formula & symmetry & system & theory & remark & result & measured \\
\hline
InAl3P2As2 & Pm & under +2.4% of biaxial strain in the (001) plane ({0001} on the underlying hexagonal axes) & DFT-PBE & - & a 6.968 Å; unit-cell edge length b 4.143 Å; unit-cell parameter c 7.171 Å & - \\
Th$_{2}$SbN$_{2}$ & I4/mmm, tetragonal & substitutional bismuth on the antimony site, -2% biaxial strain in the (001) plane, 1/5 doping & DFT-PBEsol & - & a 3.930 Å; unit-cell parameter c 13.94 Å; mean dopant-site bond length (CN = 20) 3.821 Å; per-atom volume change ΔV/V$_{0}$ 0.461 % & - \\
Al$_{6}$NbTa & C2/m, monoclinic & - & DFT-PBEsol & - & a 9.353 Å; unit-cell edge length b 3.826 Å; unit-cell parameter c 7.652 Å; density 5.791 g/cc; mean distance to the closest neighbouring atom 2.704 Å; angle β between the conventional lattice vectors a and c 114.1 ° & - \\
RuScP & P-62m, hexagonal & substitutional sulfur on the phosphorus site (next to 6 Ru and 3 Sc), with 16.7% sulfur & DFT-PBEsol & - & a 6.446 Å; unit-cell parameter c 3.643 Å; mean dopant-site bond length (CN = 9) 2.485 Å; per-atom volume change ΔV/V$_{0}$ -0.151 % & - \\
rocksalt ScS & - & substitutional nitrogen on the sulfur site, sublattice concentration 1/16 & DFT-r2SCAN & - & a 5.185 Å; mean dopant-site bond length (CN = 6) 2.311 Å; per-atom volume change ΔV/V$_{0}$ -1.878 % & - \\
A15 Ta$_{3}$Ge & - & - & DFT-r2SCAN & - & a 5.147 Å & - \\
BaAg2S2 & P-3m1 & - & DFT-PBE & - & a 4.414 Å; unit-cell parameter c 7.263 Å; density 5.652 g/cc; mean distance to the closest neighbouring atom 2.779 Å; minimum distance between any two atoms 2.685 Å & a = 4.386, c = 7.194 Å (X-ray diffraction) \\
Al$_{3}$CuNi & P3m1, trigonal & substitutional palladium on the nickel site (site 3 of 3), sublattice concentration 1/9 & DFT-PBE & - & a 4.115 Å; unit-cell parameter c 14.86 Å; mean dopant-site bond length (CN = 11) 2.632 Å; per-atom volume change ΔV/V$_{0}$ 1.050 % & - \\
VLiCs$_{2}$O$_{4}$ & Cmc2$_{1}$, orthorhombic & - & DFT-PBEsol & - & a 5.999 Å; unit-cell edge length b 12.12 Å; unit-cell parameter c 8.135 Å; density 4.353 g/cc; mean distance to the closest neighbouring atom 2.073 Å; mean separation ⟨d⟩ between lithium and its 4 closest neighbors 1.967 Å & a = 6.105, b = 12.226, c = 8.155 Å (diffraction, on the paper's own axes) \\
Ir$_{4}$SiGe$_{3}$ & R3, rhombohedral & - & DFT-PBEsol & - & a 6.871 Å; unit-cell parameter c 8.270 Å & - \\
Pt$_{2}$GeSi & Pm, monoclinic & substitutional antimony on the germanium site (site 4 of 4), sublattice concentration 1/8 & DFT-r2SCAN & - & a 8.347 Å; unit-cell edge length b 3.674 Å; unit-cell parameter c 8.387 Å; mean dopant-site bond length (CN = 8) 2.781 Å; per-atom volume change ΔV/V$_{0}$ 1.872 % & - \\
Sn$_{4}$Se$_{5}$S$_{3}$ & Cm, monoclinic & substitutional nitrogen on the sulfur site (site 1 of 3), sublattice concentration 1/6 & DFT-r2SCAN & - & a 13.00 Å; unit-cell edge length b 7.305 Å; unit-cell parameter c 7.750 Å; mean dopant-site bond length (CN = 3) 2.151 Å; per-atom volume change ΔV/V$_{0}$ -2.906 % & - \\
VSi$_{3}$C$_{4}$ & P3m1, trigonal & substitutional phosphorus on the carbon site (site 3 of 4), sublattice concentration 1/16 & DFT-PBEsol & - & a 3.127 Å; unit-cell parameter c 10.42 Å; mean dopant-site bond length (CN = 4) 2.159 Å; per-atom volume change ΔV/V$_{0}$ 3.595 % & - \\
Ni$_{2}$Co$_{3}$Si$_{10}$ & C2/m, monoclinic & - & DFT-PBE & - & a 6.585 Å; unit-cell edge length b 19.02 Å; unit-cell parameter c 3.797 Å & - \\
VTi$_{2}$CN$_{2}$ & P-3m1, trigonal & substitutional bismuth on the vanadium site, sublattice concentration 1/4 & DFT-PBE & - & a 3.068 Å; unit-cell parameter c 7.534 Å; mean dopant-site bond length (CN = 6) 2.298 Å & - \\
orthorhombic Sb2Se3 & Pnma & - & rVV10 & - & a 12.12 Å; unit-cell edge length b 4.085 Å; unit-cell parameter c 11.65 Å; density 5.529 g/cc; mean distance to the closest neighbouring atom 2.717 Å; average layer spacing d$_{avg}$ 6.062 Å & a = 11.788, b = 3.979, c = 11.635 Å (300 K, powder XRD, on the paper's own axes), density 5.81 g/cm³ (300 K) \\
δ3-MoN & - & substitutional boron on the nitrogen site (site 2 of 2), with 12.5% boron & DFT-PBEsol & - & a 5.703 Å; unit-cell parameter c 5.658 Å; mean dopant-site bond length (CN = 6) 2.179 Å; per-atom volume change ΔV/V$_{0}$ 1.246 % & - \\
GeSi$_{2}$ & P1, triclinic & substitutional tin on the germanium site (site 4 of 4), sublattice concentration 1/12 & DFT-PBEsol & - & a 3.918 Å; unit-cell edge length b 7.828 Å; unit-cell parameter c 8.757 Å; mean dopant-site bond length (CN = 4) 2.553 Å; per-atom volume change ΔV/V$_{0}$ 1.222 % & - \\
SiGe$_{3}$N$_{4}$O$_{2}$ & P1, triclinic & - & DFT-PBEsol & - & a 5.072 Å; unit-cell edge length b 5.448 Å; unit-cell parameter c 5.452 Å & - \\
Cu3Sn & P63/mmc & - & DFT-r2SCAN & - & a 5.529 Å; unit-cell parameter c 4.257 Å; density 9.117 g/cc; mean distance to the closest neighbouring atom 2.613 Å; minimum distance between any two atoms 2.575 Å & Cu3Sn (phase not stated): density 8.9 g/cm³ (298 K) \\
L12 Ni3Fe & Pm-3m & - & DFT-PBE & - & a 3.545 Å & a = 3.545 Å (AuCu3 I type (L1_2)) \\
InI & Cmcm, orthorhombic & - & DFT-r2SCAN & - & a 4.882 Å; unit-cell edge length b 12.89 Å; unit-cell parameter c 4.816 Å; density 5.299 g/cc; mean distance to the closest neighbouring atom 3.222 Å; minimum distance between any two atoms 3.222 Å & a = 4.75, b = 12.76, c = 4.91 Å (diffraction, on the paper's own axes), density 5.32 g/cm³ (orthorhombic, 298 K) \\
PdTa$_{2}$Se$_{6}$ & C2/m, monoclinic & - & rev-vdW-DF2 & - & a 12.58 Å; unit-cell edge length b 3.379 Å; unit-cell parameter c 10.50 Å & a = 12.418, b = 3.369, c = 10.395 Å (layered monoclinic, single crystal, 100 K, synchrotron single-crystal XRD, on the paper's own axes) \\
beta-Si$_{3}$N$_{4}$ & - & - & DFT-PBE & - & a 7.662 Å; unit-cell parameter c 2.925 Å; density 3.133 g/cc; mean distance to the closest neighbouring atom 1.744 Å; minimum distance between any two atoms 1.742 Å & a = 7.604, c = 2.906 Å (295 K, diffraction), density 3.1 g/cm³ (β, ceramic, hot-pressed) \\
Ga$_{3}$As$_{2}$Sb & P3m1, trigonal & - & DFT-PBE & - & a 4.186 Å; unit-cell parameter c 20.54 Å & - \\
Fe$_{3}$O$_{4}$ & I4$_{1}$/amd, tetragonal & - & DFT-PBE & not the ground state & a 6.022 Å; unit-cell parameter c 8.520 Å & - \\
FeNaAs & - & film with its surfaces parallel to the (100) planes, roughly 8 angstroms thick, using the ordered phase's crystallographic axes & DFT-PBE & - & a 3.929 Å; unit-cell edge length b 6.913 Å; mean distance to the closest neighbouring atom 2.518 Å; out-of-plane distance between the outermost atoms 6.765 Å & - \\
HfO$_6$SnZn$_2$ & R3, No. 146 & - & DFT-PBEsol & - & a 5.273 Å; unit-cell parameter c 14.18 Å & - \\
SbNbS4 & P-6m2 & Ti substituting for Nb, 1 in 4 & PBE+D3(BJ) & - & a 3.427 Å; unit-cell parameter c 11.93 Å; mean dopant-site bond length (CN = 6) 2.478 Å; per-atom volume change ΔV/V$_{0}$ 0.309 % & - \\
AlGa$_{2}$P$_{3}$ & C222, orthorhombic & substitutional tin on the gallium site (site 1 of 3), sublattice concentration 1/8 & DFT-PBE & - & a 5.570 Å; unit-cell edge length b 16.54 Å; unit-cell parameter c 5.572 Å; mean dopant-site bond length (CN = 4) 2.569 Å; per-atom volume change ΔV/V$_{0}$ 2.538 % & - \\
GeSiCSn & R3m & In substituting for Si, 1 in 7 & DFT-PBEsol & - & a 3.733 Å; unit-cell parameter c 18.67 Å; mean separation between the doped site and its nearest neighbour (NN) 2.185 Å; per-atom volume change ΔV/V$_{0}$ 1.815 % & - \\
GaBNSb & P3m1, trigonal & - & DFT-PBEsol & - & a 3.446 Å; unit-cell parameter c 5.833 Å; density 5.986 g/cc; mean distance to the closest neighbouring atom 1.856 Å; minimum distance between any two atoms 1.555 Å & - \\